crystal; symmetry; system; functional; volume [Å³ per atom]; experiment
Lu2ZrRh; P4/mmm, no. 123; -; PET-OMat-S (machine-learned potential); 23; -
CaAgPO4; I-4, no. 82; -; GGA-PBEsol; 16; -
Pb2HgSn3Se6; C2/m, no. 12; -3% uniaxial strain along [010]; r2SCAN meta-GGA; 28; -
LuScIn; P4/nmm, no. 129; -; r2SCAN+SOC; 26; -
GeCSi6; Pm; -; r2SCAN meta-GGA; 18; -
CaSnSe2; C2/m, no. 12; -; r2SCAN meta-GGA; 27; -
CuIn2PSe2; I-4m2, no. 119; -; HSE06 hybrid DFT; 25; -
titanium ditelluride; P6_3mc, no. 186; -; HSE06+D3(BJ); 25; TiTe2 (P-3m1): volume = 26.76 Å³/atom (diffraction)
Mg2AgZn3; R-3m, no. 166; -; PET-OMat-S (machine-learned potential); 17; -
Lu3Al; Pm-3m, no. 221; -; r2SCAN meta-GGA; 25; -
rhombohedral graphite (carbon); R-3m, no. 166; +2% uniaxial strain along [11-20]; GFN1-xTB (tight binding); 9; unstrained C (R-3m): volume = 8.74 Å³/atom (diffraction)
CaAgSn3; I4mm, no. 107; -; HSE06 hybrid DFT; 28; -
Hf2TiSSe5; Cm, no. 8; at 3 GPa; HSE06+D3(BJ); 21; -
MoWIrNi; Fmmm, no. 69; -; r2SCAN meta-GGA; 14; -
cobalt monosilicide; Pnma, no. 62; -0.5% uniaxial strain along [010]; r2SCAN meta-GGA; 11; -
stannite-type Cu2ZnSiTe4; -; at 1.5 GPa; PET-OMat-S (machine-learned potential); 27; -